In experiments on unstrained Ba2ZnS3 (Pnma), the band gap is 3.18 eV (powder, optical absorption spectrum). At the evGW@r²SCAN level, Ba2ZnS3 in Pnma (+1.6% biaxial strain in the (001) plane) shows a theoretical energy band gap of 3.6 eV.
According to rev-vdW-DF2, PoBiBr in P3m1 (+2% uniaxial strain along [11-20]) has a theoretical energy band gap of 0.6 eV.
At the evGW0@r²SCAN level, HfSi3C4 in Amm2, No. 38 (ordered Pm structure) shows a theoretical energy band gap of 1.6 eV.
Experimentally, unstrained Mo5Ge3 (I4/mcm) has a band gap of 0 eV (metallic, no gap). According to hybrid DFT (HSE06), Mo5Ge3 in I4/mcm, No. 140 (+2.25% shear deformation between [100] and [001]) has a theoretical energy band gap of 0.0 eV.
At the hybrid DFT (HSE06) level, Fe4Sb4Se3S in P1, No. 1 (at 10 GPa) shows a theoretical energy band gap of 1.3 eV.
According to hybrid DFT (HSE06), Ba2HfSTe2Se in Immm, No. 71 (+1.6% biaxial strain parallel to (010)) has a theoretical energy band gap of 0.9 eV.
At the DFT-PBEsol level, Sc2NAs in R-3m, No. 166 shows a theoretical energy band gap of 0.0 eV.
At the DFT-PBEsol level, Ni2PdSn2 in P3m1, No. 156 (+1.5% biaxial strain parallel to (0001)) shows a theoretical energy band gap of 0.0 eV.